First-principles data

r2SCAN run on K2PO3F (No. 62), +1.2% uniaxial strain along [100] finished: elastic strain energy = 0.211 meV per atom, σ_uniaxial (tensile > 0) = 0.579 GPa
HSE06@PBE run on NaInPI (No. 160) finished: calculated minimum direct band gap = 1.886 eV
r2SCAN run on Pr3Tl (No. 221), on the lattice of La3Tl finished: density of states N(E) averaged over approximately EF ± 0.2 eV = 1.256 states/eV per atom, avg. Fermi velocity vF = 1.911 10⁵ m/s, spin polarization around the Fermi energy = 65.29 %, maximum local spin moment = 2.660 μ_B
PET-MAD-S 1.6 (machine-learned potential) run on WMoO6 (No. 123), at 10 GPa finished: mean atomic volume = 13.1 Å^3/atom
PBEsol run on In3Al2GaSe6, two-dimensional (2D) nanosheet (remark: doubtful) finished: VBM depth below vacuum = 6.07 eV
PBE run on Al2AsSb (No. 115) finished: calculated band gap Eg = 0.67 eV
MACE-MPA-0 (machine-learned potential) run on Co3O4 (Fd-3m), +5.4% shear strain between [001] and [110] finished: elastic strain energy = 5.343 meV per atom, shearing stress (τ) = 3.197 GPa
LDA run on InAlO3 (No. 155), +0.75% uniaxial strain along [1-100] finished: electron effective mass = 0.27 m₀
PBE+D3(BJ) run on Ga2TeSe, two-dimensional (2D) nanosheet (remark: doubtful) finished: VBM depth below vacuum = 5.09 eV
LDA run on Si8CGe7 (No. 5), +1.5% biaxial strain in the (001) plane, other dimensions held finished: directional harmonic mean hole mass ⟨1/mh*⟩⁻¹ = 0.192 m₀
PBE run on AlB5N6 (No. 156) finished: density of states N(E) averaged over approximately EF ± 0.4 eV = 0.110 states/eV per atom
PET-MAD-S 1.6 (machine-learned potential) run on GaIn2As3 (P3m1) finished: mean atomic volume = 26.6 Å^3/atom
PBE run on ZnSnO3 (No. 161), +1% biaxial strain in the (0001) plane finished: mean atomic volume = 11.9 Å^3/atom
r²SCAN+D3(BJ) run on WSe3 (No. 130) finished: ΔHf = -0.13 eV per atom
GFN1-xTB (tight binding) run on Nb2S3Se (No. 187), P3m1 order with 15% unlike pairs finished: mean atomic volume = 16.4 Å^3/atom
LDA run on WMo3Te8 (No. 187), -2% uniaxial strain along [11-20] finished: mean atomic volume = 24.1 Å^3/atom
LDA run on In2CS (No. 160) finished: lowest q = 0 optical phonon frequency ν_opt (minus sign if imaginary) = 66.55 cm⁻¹
GFN1-xTB (tight binding) run on h-BN, +0.75% uniaxial strain along [1-100] finished: calculated minimum direct band gap = 3.325 eV; vs lab value: BN (hexagonal (layered), P63/mmc): smallest direct gap 6.42 eV (film, 300 K, photocurrent excitation spectroscopy)
PBEsol run on NbMo2N3 (No. 164) finished: mean atomic volume = 10.0 Å^3/atom
revPBE run on rhombohedral BaTiO3 (No. 160), +3% uniaxial strain along [0001] finished: calculated band gap Eg = 2.48 eV; vs lab value: unstrained BaTiO3 (P4mm): band gap 3.25 eV
GW (G0W0@LDA) run on GeS2 (No. 137) finished: calculated band gap Eg = 2.08 eV; vs lab value: GeS2 (phase not stated): band gap 3.4 eV
PET-OMAD-S (machine-learned potential) run on TiHfCN (No. 123), +0.8% uniaxial strain along [001] finished: lowest q = 0 optical phonon frequency ν_opt (minus sign if imaginary) = 217.8 cm⁻¹
PBE run on WVS4 (No. 187), -3% biaxial strain in the (0001) plane finished: density of states N(E) averaged over approximately EF ± 0.2 eV = 0.335 states/eV per atom, spin polarization around the Fermi energy = -18.35 %, maximum local spin moment = 0.706 μ_B
MACE-MPA-0 (machine-learned potential) run on Sr2HfTiO6 (No. 87) finished: lowest q = 0 optical phonon frequency ν_opt (minus sign if imaginary) = -39.67 cm⁻¹